Computed values

Task: estimate the HISS result for Ca2CoPt3 (R-3m) (remark: not the ground state).
Answer: frequency of the lowest Γ-point optical mode (negative values denote imaginary frequencies) 64.47 cm⁻¹

Q: What does HSE06 give for K3NaMoWO8 (P3m1)?
A: The frequency of the lowest Γ-point optical mode (negative values denote imaginary frequencies) is -29.16 cm⁻¹.

Q: What does HSE12 give for MgGaAlSeS2Te (P1) (ε_biax = +1.6% in the (001) plane)?
A: The cell volume per atom is 25.8 Å³/atom.

In the lab, unstrained KNbO3 (orthorhombic perovskite, Amm2) shows a highest zone-centre phonon of 600 cm⁻¹ (ceramic, 300 K, Raman).
Q: What does HSE06 give for tetragonal perovskite potassium niobate (+2% [001] uniaxial strain) (remark: without LO-TO splitting)?
A: The maximum zone-center phonon frequency (no LO-TO splitting) is 698 cm⁻¹.

Task: estimate the HSE06 result for LaAu2Zn2 (I4/mmm) (+1.5% [001] uniaxial strain).
Answer: calculated band gap E_g 0.00 eV

Q: What does PBEsol give for Cs2Cd2SSe2 (C2/m) ((100) in-plane biaxial strain of +2%, no out-of-plane cell relaxation)?
A: The frequency of the lowest Γ-point optical mode (negative values denote imaginary frequencies) is 23.23 cm⁻¹.

Task: estimate the AM05+SOC result for PtRu3 (Pm-3m).
Answer: density of states N(E) averaged over approximately E_F ± 0.2 eV 0.992 states/eV per atom and mean carrier speed at the Fermi energy 5.968 10⁵ m/s

Task: estimate the r²SCAN+SOC result for MgNbCu4 (F-43m).
Answer: E_f 0.08 eV per atom

Q: What does PET-OMat-S (machine-learned potential) give for AgHg2GaSe4 (I-42m)?
A: The cell volume per atom is 28.2 Å³/atom.

Q: What does PBEsol give for VCr3SeS5 (P1) (remark: not the ground state)?
A: The E_f is -0.75 eV per atom.

Q: What does HSE06 give for MgPdNiIn (F-43m)?
A: The density of states N(E) averaged over approximately E_F ± 0.2 eV is 0.360 states/eV per atom, the mean carrier speed at the Fermi energy is 9.768 10⁵ m/s, the G_VRH is 32.56 GPa, the Hill-averaged Young's modulus is 89.32 GPa, the c11 is 128.9 GPa and the c12 is 109.4 GPa.

Q: What does PBEsol give for AgZn2AlO4 (I-42m)?
A: The bulk modulus is 140 GPa.

Q: What does HSE06 give for Na2AgPoF (P4/mmm) (remark: doubtful: it includes the strain energy of another functional's geometry)?
A: The ΔH_mix relative to Na3PoF (Pm-3m) and Ag3PoF (Pm-3m) is -41.90 meV/atom.

Task: estimate the PBEsol result for Ti4Pt4Sn3Si (P-43m) (remark: doubtful).
Answer: mean electronic dielectric constant ε_∞ 19.84 and n_∞ (orientational average) 4.454

Task: estimate the MACE-MPA-0 (machine-learned potential) result for Si6GeC5 (P31m) (shear strain of +3% between the [1-100] and [0001] directions) (remark: without LO-TO splitting).
Answer: maximum zone-center phonon frequency (no LO-TO splitting) 705 cm⁻¹

Task: estimate the r2SCAN result for LiZnInSe3 (P1).
Answer: cell volume per atom 25.0 Å³/atom

Q: What does PET-OMAD-S (machine-learned potential) give for Sn2PbSiO8 (Cmm2) (remark: without LO-TO splitting)?
A: The maximum zone-center phonon frequency (no LO-TO splitting) is 746 cm⁻¹.

Task: estimate the HSE06 result for MgHgBe2Te4 (P3m1).
Answer: calculated smallest valence-to-conduction band gap at the same k-point 1.578 eV

Task: estimate the PET-OMat-S (machine-learned potential) result for BeCdSn2Bi4 (I-4) (remark: without LO-TO splitting).
Answer: maximum zone-center phonon frequency (no LO-TO splitting) 401 cm⁻¹

Task: estimate the r2SCAN result for W5Mo3 (P4/mmm).
Answer: cell volume per atom 15.8 Å³/atom

Task: estimate the MACE-MPA-0 (machine-learned potential) result for BaAu3Ga2 (P6/mmm) (remark: without LO-TO splitting).
Answer: maximum zone-center phonon frequency (no LO-TO splitting) 151 cm⁻¹

Task: estimate the PBEsol result for Ba2Zn4BiP3 (C222).
Answer: E_f -0.44 eV per atom

Q: What does PBEsol give for Ru2PtAg (Pmmm)?
A: The crystal density is 14.43 g cm⁻³, the ⟨d_NN⟩ is 2.631 angstrom, the lattice parameter a is 2.677 angstrom, the unit-cell edge length b is 3.960 angstrom, the c-axis length is 5.482 angstrom and the average distance from the Pt site to its 12 nearest neighbors is 2.714 angstrom.

Q: What does MACE-MPA-0 (machine-learned potential) give for Cd3ZnSe3Te (Cm) (-0.75% [100] uniaxial strain)?
A: The frequency of the lowest Γ-point optical mode (negative values denote imaginary frequencies) is 32.66 cm⁻¹.